Computed values

AsBaCeNaO₆ in F4̄3m, no. 216 (-3% (001) biaxial strain) was studied in HSE06, where its theoretical VBM–CBM gap equals 3.98 eV.
AsBiIn₄P₂ in R3m, no. 160 was studied in GFN1-xTB (tight binding), where its wavenumber of the lowest-lying optical phonon at the Brillouin zone centre (negative if imaginary) equals 12.03 1/cm.
Co₁₀Fe₃Pd in P3m1, no. 156 was studied in SevenNet-l3i5 (machine-learned potential), where its isotropic shear modulus μ (Hill approximation) equals 101.1 GPa, its aggregate Young's modulus Y (VRH) equals 247.4 GPa, its second-order elastic constant C11 equals 248.4 GPa, its second-order elastic constant C12 equals 52.39 GPa, its second-order elastic constant C13 equals 88.46 GPa and its second-order elastic constant C33 equals 460.1 GPa.
CdHgSTe in Pmm2, no. 25 (-0.5% (001) biaxial strain) was studied in PBE, where its unit cell dimension a equals 4.443 angstrom, its lattice parameter b equals 4.453 angstrom, its lattice parameter c equals 12.58 angstrom, its crystal density equals 6.306 g/cm^3, its average nearest-neighbor distance equals 2.698 angstrom and its distance from sulfur to the closest atom in its first coordination shell equals 2.599 angstrom.
Within PET-OMat-S (machine-learned potential), Pb₃Si in P3m1, no. 156 (remark: doubtful: it relaxed to a cell whose proportions differ from the given one's by over 8%) is found to have a mean atomic volume of 36.5 A^3/atom.
Mo₂S₃Te in Ima2, no. 46 (at the lattice parameters of Sn₂S₃Te) was studied in PBE, where its electronic density of states near the Fermi level (within about 0.4 eV) equals 0.748 states/eV per atom, its spin polarisation near the Fermi level equals 0.61 % and its largest local magnetic moment (spin contribution) equals 0.433 μ_B.
CuPt-type AlInP₂ was studied in revPBE (remark: doubtful: it includes the strain energy of another functional's geometry), where its ΔH_f equals -0.40 eV atom⁻¹.
InSb was studied in PBEsol, where its unit cell dimension a equals 6.522 angstrom, its crystal density equals 5.665 g/cm^3 and its average nearest-neighbor distance equals 2.824 angstrom. As measured, it has a = 6.479 Å (zincblende) and a density of 5.77 g/cm³ (300 K).
Mn₃Ni₃Sn₂ in Amm2, no. 38 (+2.4% biaxial strain in (001), no Poisson relaxation) was studied in vdW-DF-C09, where its theoretical VBM–CBM gap equals 0.00 eV.
Within PBE, cubic CeO₂ (+4.5% strain applied along the [111] axis) is found to have an ε(0) of 32.6. Measurements on unstrained CeO2 (cubic, Fm-3m) find a static permittivity of 26.
AgBiLi₂ in Pm3̄m, no. 221 was studied in LDA, where its crystal density equals 7.699 g/cm^3, its average nearest-neighbor distance equals 2.774 angstrom and its unit cell dimension a equals 6.583 angstrom.
A sheet of WS2 was studied in SevenNet-0 (machine-learned potential), where its wavenumber of the lowest-lying optical phonon at the Brillouin zone centre (negative if imaginary) equals 210.5 1/cm.
cubic O₃PbTi in Pm3̄m, no. 221 (starting symmetry: Pmmm) was studied in LAK (remark: doubtful: it includes the strain energy of another functional's geometry), where its ΔH_f equals -2.63 eV atom⁻¹. In experiments on O3PbTi (distorted CaTiO3 type, P4mm), the formation enthalpy is -2.485 eV/atom (298 K).
Within RPBE, IrPdNi2Si4 in Pm is found to have a mean atomic volume of 13.8 A^3/atom.
Within r²SCAN, cubic O₃PbZr is found to have a mean atomic volume of 14.4 A^3/atom. In the lab, O3PbZr (Pbam) shows a volume of 14.25 Å³/atom (300 K, diffraction).
CdPbSeTe in R3m, no. 160 (at the lattice parameters of PbHgSeTe) was studied in PBEsol, where its average nearest-neighbor distance equals 2.950 angstrom and its mean Cd-site bond distance (CN = 6) equals 2.937 angstrom.
La₈MnNi₃O₁₇ in C2, no. 5 was studied in r²SCAN, where its magnetization M equals 0.31 μ_B/atom.
Within PBE, WMoO6 in Pmm2 (+3% uniaxial strain along [100]) is found to have a unit cell dimension a of 3.893 angstrom, a lattice parameter b of 7.488 angstrom, a lattice parameter c of 4.021 angstrom, a crystal density of 5.325 g/cm^3, an average nearest-neighbor distance of 1.828 angstrom and a distance from tungsten to the closest atom in its first coordination shell of 1.752 angstrom.
Na2V2O3S3 in R3m was studied in PBE, where its crystal density equals 3.248 g/cm^3, its average nearest-neighbor distance equals 2.209 angstrom, its unit cell dimension a equals 5.619 angstrom, its lattice parameter c equals 16.38 angstrom and its mean distance between the V site and its first-shell neighbors equals 2.043 angstrom.
Al4P3As in Amm2 (-3.6% biaxial strain in the (001) plane, other dimensions held) was studied in PW91, where its theoretical minimum vertical band gap equals 1.399 eV.
calcite-type AlBO₃ was studied in PBEsol, where its unit cell dimension a equals 4.485 angstrom, its lattice parameter c equals 13.77 angstrom, its crystal density equals 3.565 g/cm^3 and its average nearest-neighbor distance equals 1.492 angstrom. In experiments on it, a = 4.464, c = 13.745 Å (diffraction).
Within SevenNet-l3i5 (machine-learned potential), O₆RuSr₂Zr in P4/mmm, no. 123 is found to have an isotropic shear modulus μ (Hill approximation) of 76.54 GPa, an aggregate Young's modulus Y (VRH) of 199.1 GPa, a second-order elastic constant C11 of 270.7 GPa, a second-order elastic constant C12 of 153.2 GPa, a second-order elastic constant C13 of 90.58 GPa and a second-order elastic constant C33 of 291.5 GPa.
CNZr₃ in R3c, no. 161 (+3% (0001) biaxial strain) was studied in PET-OMat-S (machine-learned potential), where its strain energy per atom equals 27.53 meV per atom and its mean in-plane stress (negative in compression) equals 9.646 GPa.
Within HSE06, PbSSeZn in R3m, no. 160 is found to have a theoretical VBM–CBM gap of 0.45 eV.
Within r²SCAN, CrMo₂N₃ in Cmc2₁, no. 36 (+2.4% biaxial strain in (001), no Poisson relaxation) is found to have an electronic density of states near the Fermi level (within about 0.4 eV) of 0.651 states/eV per atom, a strain energy per atom of 23.95 meV per atom and a mean in-plane stress (negative in compression) of 15.92 GPa.
Within PBE, Al₈Fe₇Ga₈Ti₆ in Fm3̄m, no. 225 is found to have a ΔH_f of -0.29 eV atom⁻¹.
ferroelectric LiNbO₃ (pressure: 1.5 GPa) was studied in PBE, where its wavenumber of the lowest-lying optical phonon at the Brillouin zone centre (negative if imaginary) equals 135.6 1/cm.
Within BLYP, BiKO₂ in R3̄m, no. 166 is found to have an average electron effective mass of 0.37 m0.
C₄NbTi₃ in R3̄m, no. 166 was studied in MACE-MPA-0 (machine-learned potential), where its ΔH_f equals -0.81 eV atom⁻¹.
Within HSE06@PBE, NbS₂Se₂Tl₃ in Fmm2, no. 42 (-3.6% biaxial strain in (001), no Poisson relaxation) is found to have a theoretical VBM–CBM gap of 1.83 eV.
HgS in P6₃mc, no. 186 was studied in PBE, where its mean atomic volume equals 26.9 A^3/atom. When HgS (F-43m) is measured, the volume is 25.05 Å³/atom (diffraction).
BiS₂Tl in R3̄m, no. 166 was studied in PBEsol (remark: without LO-TO splitting), where its ω_max(Γ) equals 237 1/cm.